Simulation summary

Task: estimate the PBEsol result for a (11-20) slab of Cl2INa3 (P-3m1, trigonal) (film thickness 8.5 Å).
Answer: theoretical band gap 3.36 eV

Q: What does PBEsol give for a neutral missing lithium atom (VLi) (next to 8 Li) in cubic Li3Sb (32-atom supercell, Sb-rich conditions)?
A: The defect formation energy is 0.12 eV.

Task: estimate the PBEsol result for a (0001)-oriented film of Rh3Si2 (with a thickness of about 10 Å).
Answer: density of states within about 0.2 eV of the Fermi level 0.543 states/eV per atom

Q: What does LDA give for ordered In0.75Ga0.25P (P-43m, cubic) (remark: doubtful: it includes the strain energy of another functional's geometry)?
A: The energy of mixing from InP and GaP in the F-43m structure is 16.61 meV/atom.

Task: estimate the MACE-MPA-0+D3(BJ) (machine-learned potential) result for rhombohedral perovskite AlLaO3.
Answer: volume 10.9 Å³/atom
Experiment gives AlLaO3 (R-3c) a volume of 11.05 Å³/atom (diffraction).

Q: What does PBEsol give for O3SrTi (R3m, rhombohedral)?
A: The lattice constant a is 5.511 Å, the lattice constant c is 6.754 Å, the density is 5.146 g/cm³, the mean distance to the nearest neighbour is 2.074 Å and the mean distance from Sr to its 12 nearest neighbours is 2.756 Å.
Experimentally, O3SrTi (cubic, Pm-3m) has a density of 5.1 g/cm³ (298 K).

Task: estimate the HSE06 result for a sheet of In3Al2GaSe6 (remark: doubtful: it includes the strain energy of another functional's geometry).
Answer: energy of mixing from InGaSe2 and InAlSe2 as such sheets -3.011 meV/atom

Q: What does HSE06 give for a (11-20) slab of ordered PbS0.5Te0.5 (R-3m, rhombohedral) (film thickness 8.7 Å)?
A: The electron affinity is 3.39 eV.